{"compound": "L10 NiFe", "space_group": "P4/mmm", "system": "+1.5% biaxial strain in the (110) plane, other dimensions held", "method": "LAK", "magnetic moment [μB per atom]": 1.84, "experimental value": "unstrained Fe0.5Ni0.5 (alloy, Fm-3m): saturation moment per atom 1.65 μB (magnetisation)"}
{"compound": "Ca2FeO3", "space_group": "Immm", "method": "r2SCAN+SOC", "magnetic moment [μB per atom]": 0.51}
{"compound": "Ir₂CoAl₃", "space_group": "P4/mmm", "method": "LDA", "magnetic moment [μB per atom]": 0.00}
{"compound": "MgTi₂Cu₃", "space_group": "P4/mmm", "method": "SOGGA", "magnetic moment [μB per atom]": 0.20}
{"compound": "MnRh₄", "space_group": "I4/m", "method": "r2SCAN", "remark": "not the ground state", "magnetic moment [μB per atom]": 0.65}
{"compound": "Co₄Al₃Ge", "space_group": "P4/mmm", "method": "PBEsol", "magnetic moment [μB per atom]": 0.15}
{"compound": "VCl₂", "space_group": "C2/m", "system": "+4.5% shear strain between [010] and [001]", "method": "PBEsol+SOC", "magnetic moment [μB per atom]": 0.00}
{"compound": "Pt₃Ni₂Au", "space_group": "P4/mmm", "system": "at 7.5 GPa", "method": "HISS", "magnetic moment [μB per atom]": 0.57}
{"compound": "CrAuTe₄", "space_group": "P2/m", "method": "LDA", "remark": "not the ground state", "magnetic moment [μB per atom]": 0.48}
{"compound": "FeIn₂", "space_group": "Fmmm", "method": "HSE06", "remark": "not the ground state", "magnetic moment [μB per atom]": 0.00}
{"compound": "Fe₂Co₃Sn", "space_group": "P-3m1", "method": "HSEsol", "magnetic moment [μB per atom]": 1.83}
{"compound": "Co₄GaAlSn₂", "space_group": "Pmmm", "method": "WC", "magnetic moment [μB per atom]": 0.30}
{"compound": "Cu₂FeBr₄", "space_group": "I-42m", "method": "HSE03", "magnetic moment [μB per atom]": 0.00}
{"compound": "GdGaO₃", "space_group": "R3c", "method": "AM05+U+SOC", "magnetic moment [μB per atom]": 1.39}
{"compound": "NiMn", "space_group": "R-3m", "method": "HSE06", "magnetic moment [μB per atom]": 2.42}
{"compound": "Sc6TaVO2", "space_group": "Fm-3m", "method": "r2SCAN+rVV10", "magnetic moment [μB per atom]": 0.30}